Simulation summary

formula  space group  theory  result  measured
rhombohedral NaNCO  R3m  SCAN  mean atomic volume 13.5 Å³/atom  volume 13.93 Å³/atom (diffraction)
rhombohedral CdCa  R-3m  LDA  density of states within about 0.4 eV of the Fermi energy 0.628 states/eV per atom  -